Calculated properties

compound & space group & case & expt. & functional & remark & result \\
\hline
cadmium germanium phosphide chalcopyrite & - & - & formation enthalpy = -97.2 kJ/mol & DFT (PBEsol) & - & formation enthalpy -0.10 eV per atom \\
orthorhombic perovskite lanthanum gallate & - & - & - & MS2 & - & formation enthalpy -2.77 eV per atom \\
D023 hafnium trialuminide & - & - & - & rev-vdW-DF2 & - & cell volume per atom 17.0 Å³/atom \\
scheelite-type PbWO4 & I41/a & - & - & DFT (PBEsol) & - & aggregate shear modulus 25.4 GPa; Young's modulus of a randomly oriented polycrystal 68.4 GPa; Poisson's ratio (polycrystalline average) 0.347; C11 114 GPa; C12 71.6 GPa; C13 53.4 GPa \\
Mn₂ZnAs₂ & P3̄m1 & - & - & r2SCAN meta-GGA & - & spin moment of manganese 3.96 Bohr magnetons \\
barium manganite & P6₃mc & at the r2SCAN+rVV10 geometry & - & HSE06 hybrid DFT & on the structure from r²SCAN+rVV10 & optical dielectric constant 4.57 \\
tetragonal perovskite barium titanate & - & - & a = 3.995, c = 4.034 Å (tetragonal, phase stable 278-393 K) & vdW-DF2 & - & lattice parameter a 4.036 angstrom; c lattice constant 4.356 angstrom \\
orthorhombic perovskite lanthanum scandate & - & - & a = 5.794, b = 8.095, c = 5.678 Å (295 K, on the paper's own axes) & r2SCAN+D3 & - & lattice parameter a 5.775 angstrom; b-axis lattice constant 8.070 angstrom; c lattice constant 5.664 angstrom \\